First-principles data

Crystal & Symmetry & System & Theory & Remark & Result & observed \\
\hline
tetragonal RuCoPtNi & No. 99 & - & PBE & - & D(E) averaged from about 0.4 eV below to about 0.4 eV above E$_F$ 1.304 states/eV per atom; spin polarization P close to the Fermi level -13.60 %; max. atomic spin moment m$_s$ 1.147 μ_B & - \\
LaPd3Pt2 & P6/mmm & - & PBEsol & - & density 12.97 g/cm^3; mean nearest-neighbour distance 2.745 Å; cell parameter a 5.360 Å; c 4.365 Å; average distance from Pd to its 6 nearest neighbors 2.677 Å; average distance from Pt to its 6 nearest neighbors 2.675 Å & - \\
rhombohedral MgZnO$_2$(11-20) & No. 160 & 6.4 Å slab & rigid-ion Morse (force field) & - & surface formation energy 1.28 J m⁻² & - \\
trigonal Hg$_2$Zn$_4$Se$_5$Te & No. 156 & - & SevenNet-0+D3(BJ) (machine-learned potential) & - & elastic constant C$_{44}$ 9.96 GPa; ν$_{VRH}$ 0.400 & - \\
orthorhombic Al$_5$P$_4$Sb & No. 44 & - & GFN1-xTB (tight binding) & - & volume per atom 21.9 Å³/atom & - \\
c-boron nitride & - & - & PBE0@PBE & - & calculated E$_g$ 6.50 eV & band gap = 6.0 eV (cubic (zincblende), indirect) \\
1T-rhodium ditelluride & No. 164 & - & LDA & doubtful: it includes the strain energy of another functional's geometry & ΔH$_f$ -0.42 eV per atom & - \\
trigonal Li$_2$FCl(11-20) & No. 156 & 7.1 Å slab & RPBE & - & electron affinity 1.56 eV & - \\
tetragonal TaRe$_2$(1 1 0) & No. 139 & 6.7 Å slab & PBEsol & - & surface formation energy 3.03 J m⁻² & - \\
rhombohedral Al$_3$GaSbAs$_3$ & No. 160 & - & PBEsol & - & compression modulus 66 GPa & - \\
wurtzite boron phosphide(10-10) & - & 8.3 Å slab & HSE06@PBE & - & calculated smallest direct gap 2.558 eV & BP (F-43m): smallest direct gap = 4.25 eV (film, photo- and electroreflectance) \\
hexagonal Al$_2$CO (aluminum monoxycarbide) & No. 187 & (11-20) face, 8.7 Å slab & PBEsol & - & E$_{vac}$ − E$_{VBM}$ 5.17 eV & - \\
cinnabar-type CdTe & P3121 & Br substituting for Te, 1 in 12 & PBE & - & cell parameter a 4.606 Å; c 10.60 Å; average distance from the dopant site to its 4 nearest neighbors 3.070 Å; lattice volume change on a per-atom basis 1.047 % & - \\
orthorhombic Zr$_8$C$_3$N$_5$ & No. 35 & - & PET-OMAD-S (machine-learned potential) & - & modulus of rigidity (Hill average) 146.6 GPa; Hill-averaged Young's modulus 363.3 GPa & - \\
MoS$_2$ (molybdenum disulfide) & - & Fe-on-Mo substitution (Fe$_\text{Mo}$) in a sheet, 25% Fe-doped & LDA & - & thickness d from the bottommost to the topmost atom 3.140 Å; average distance from the dopant site to its 6 nearest neighbors 2.296 Å; areal strain based on area per atom -0.819 % & - \\
trigonal Ti$_2$NbMoN$_4$ & No. 164 & W-on-Mo substitution (W$_\text{Mo}$), substituted fraction x = 1/4 & PBEsol & - & substitution energy E$_{sub}$ 0.27 eV & - \\
FeNi$_3$I$_4$Br$_4$ & - & atomically thin sheet & LDA & doubtful & work function 5.16 eV & - \\
CoNiSi2 & - & (010) film, about 12 Å thick (on the ordered crystal's own axes) & PBE & - & D(E) averaged from about 0.2 eV below to about 0.2 eV above E$_F$ 0.488 states/eV per atom & - \\
trigonal PbSiC$_2$ & No. 156 & Al-on-Si substitution (Al$_\text{Si}$) (site 3 of 3), substituted fraction x = 1/12 & LDA & doubtful: it includes the strain energy of another functional's geometry & substitution energy E$_{sub}$ 0.03 eV & - \\
trigonal BiBr$_3$ (bismuth bromide) & No. 162 & atomically thin sheet, 1L & PBE+D3 & - & electron affinity 4.29 eV & - \\
orthorhombic Zn$_2$Cd$_2$Se$_2$STe & No. 25 & - & PBE & - & ΔH$_f$ -0.59 eV per atom & - \\
In2AlNP2 & P3m1 & - & HSE06 & - & calculated E$_g$ 0.00 eV & - \\
hexagonal InTe (indium monotelluride) & No. 194 & atomically thin sheet, 3 layers thick & PBE+D3(BJ) & - & E$_{vac}$ − E$_{VBM}$ 4.89 eV & - \\
titanium dioxide(B) & No. 12 & (1 0 0) face, 17.6 Å slab & PBE & - & E$_{vac}$ − E$_{VBM}$ 7.45 eV & TiO2 (anatase, I41/amd): ionisation energy = 7.3 eV (valence band maximum relative to vacuum) \\
orthorhombic VGeO$_4$(0 1 0) & No. 65 & 9.7 Å slab & PBEsol & - & calculated E$_g$ 0.00 eV & - \\
orthorhombic MgCdZn$_2$O$_4$ & No. 38 & - & PBEsol & - & average distance from Cd to its 4 nearest neighbors 2.165 Å & - \\
monoclinic Li$_4$Co$_3$OF$_8$ & No. 8 & Fe-on-Co substitution (Fe$_\text{Co}$) (site 2 of 3), substituted fraction x = 1/9 & r2SCAN & - & net spin magnetization integrated over the cell 28 μ_B; max. atomic spin moment m$_s$ 3.532 μ_B & - \\
cubic Au (gold) & No. 225 & neutral Au self-interstitial (Au$_\text{i}$), 27 atoms/cell & PBEsol & doubtful & D(E) averaged from about 0.4 eV below to about 0.4 eV above E$_F$ 0.303 states/eV per atom & - \\
tetragonal germanium dioxide & - & N-on-O substitution (N$_\text{O}$), substituted fraction x = 1/16 & TPSS & - & net spin magnetization integrated over the cell 1 μ_B; max. atomic spin moment m$_s$ 0.592 μ_B & - \\
InGaAl2Sb4 & Cm & - & LDA & doubtful: the gap is so narrow that the bands may be inverted & hole effective mass (harmonic mean over directions) 0.060 m0 & - \\
orthorhombic ZrTiN(0 1 0) & No. 65 & 7.7 Å slab & PBE & - & surface formation energy 2.40 J m⁻² & - \\
rhombohedral YAg$_3$AuIn & No. 160 & - & PET-OMat-S (machine-learned potential) & - & modulus of rigidity (Hill average) 29.26 GPa; Hill-averaged Young's modulus 78.81 GPa; maximum phonon frequency at Γ (simulation cell) 229.2 cm⁻¹ & - \\